When the (111) surface of L12 Pt3Mn (Pm-3m) (9.1-Å-thick slab) is calculated with PBE, the surface energy is 1.6 J/m².
When the (10-10) surface of YSc2N3 (P-3m1) (11.3-Å-thick slab) is calculated with PBEsol, the mean distance to the nearest neighbour is 2.134 Å, the distance between the film's outermost nuclei is 9.774 Å and the shortest distance between two atoms is 1.987 Å.
We ran PBE on the (10-10) surface of GaInN2 (R-3m) (5.4-Å-thick slab) (remark: doubtful: it includes the strain energy of another functional's geometry) and found that its surface energy is 1.1 J/m².
When B2NP (R3m) is calculated with r2SCAN, the mean electron effective mass is 0.40 electron masses.
When Te substituting for As (5-fold site) in WMoP2As2 (Cm) (25% Te) is calculated with LDA, the density of states within about 0.4 eV of the Fermi level is 0.341 states/eV per atom.
When the (010) surface of InGaS3 (Cm) (3.8 Å film) is calculated with PBE+D3 (remark: doubtful: it includes the strain energy of another functional's geometry), the surface energy is 0.4 J/m².
When V4MoWO16 (C2) is calculated with LDA, the formation energy is -2.5 eV per atom.
We ran PBE on a neutral Cu-site vacancy in Cu2GaAlO4 (P-3m1) (calculated in a cell of 32 atoms) and found that its mean outward shift of the defect site's first shell of neighbours is 0.055 Å and its largest shift of a host atom is 0.060 Å.
When Ag (metallic silver) (R-3m) is calculated with rev-vdW-DF2, the volume is 18 Å³ per atom. Measurements on Ag (Fm-3m) find a volume of 17.05 Å³/atom (293 K, diffraction).
We ran r2SCAN+rVV10 on Ge at the Al position in zinc-blende aluminium nitride (substituted fraction x = 1/27) (remark: doubtful: it includes the strain energy of another functional's geometry) and found that its substitution energy is 4.6 eV.
We ran PBEsol on a sheet of Sn3PbS2Se2 (remark: doubtful) and found that its ionization potential is 4.2 eV.
We ran r2SCAN on NbSb2 (C2/m) (remark: doubtful) and found that its density of states within about 0.2 eV of the Fermi level is 0.128 states/eV per atom.
We ran SevenNet-l3i5 (machine-learned potential) on SnGeSi6O16 (Fmmm) and found that its volume is 9 Å³ per atom.
We ran PBE on a neutral Co-site vacancy (site 2 of 2) in TaNbCo6 (P-6m2) (pure-element reservoirs, 24-atom supercell) (remark: doubtful: it includes the strain energy of another functional's geometry) and found that its formation energy is 1.7 eV.
When a two-dimensional (2D) nanosheet of H2MnO2 is calculated with LDA, the electron affinity is 0.3 eV.
When W2MoSi6 (C222) is calculated with PBE (remark: doubtful), the shear modulus (Hill average) is 148.7 GPa, the Young's modulus (Hill average) is 362.9 GPa, the Poisson's ratio (Hill average) is 0.220, the longitudinal speed of sound in a polycrystal is 6.957 km/s, the transverse speed of sound in a polycrystal is 4.168 km/s and the elastic Debye temperature is 574.9 K.
When FeSi-type ruthenium monosilicide (P2_13) is calculated with HSE03, the calculated widest gap near the Fermi level is 0.812 eV and the calculated gap between filled and empty levels is 0.812 eV. In the lab, it shows a band gap of 0.31 eV (activated resistivity).
When a neutral As-site vacancy in cristobalite-type boron arsenate (pure-element reservoirs, 30-atom supercell) is calculated with PBEsol, the formation energy is 8.6 eV.
We ran PBE on a neutral Ga antisite on the As site in GaAlAsSb (R3m) (calculated in a cell of 28 atoms) and found that its calculated gap between filled and empty levels is 0.000 eV.
When Cr at the Co position in stannite copper cobalt tin sulphide (substituted fraction x = 1/4) is calculated with PBEsol, the substitution energy is 0.1 eV.
We ran PBE on PbLa2O4 (Cmcm) and found that its hole mass (harmonic mean over directions) is 1.194 m_e and its highest zone-centre vibration of the computed cell is 476.9 cm⁻¹.
When Ga at the Si position in SnSiGe2 (P-4m2) (25% Ga substitution) is calculated with PBE, the density of states within about 0.4 eV of the Fermi level is 0.192 states/eV per atom.
When Pb6TeS2Se3 (Cm) is calculated with PET-OMAD-S (machine-learned potential), the transverse speed of sound in a polycrystal is 1.571 km/s and the elastic Debye temperature is 170.1 K.
When N at the O position (site 2 of 4) in Y2TaNbO8 (C2) (12.5% N substitution) is calculated with PBE, the lattice constant a is 7.061 Å, the lattice constant b is 11.09 Å, the lattice constant c is 5.080 Å, the mean distance from the doped site to its nearest neighbour is 1.986 Å and the change in volume per atom is 1.259 %.